Simulation summary

Formula & Space group & Case & observed & Functional & Volume [Å³ per atom] \\
\hline
ordered SnS₀.₅Se₁.₅ & C2/m & C2/m atomic arrangement with 46% mixed pairs & - & r2SCAN+D3(BJ) & 32.1 \\
C₁₈H₁₀Cl₂O₂S₂ & P1̄ & at a pressure of 3 GPa & C18H10Cl2O2S2 (P-1) at ambient pressure: volume 11.20 Å³/atom (130 K, diffraction) & PET-OMAD-S+D3(BJ) (machine-learned potential) & 9.2 \\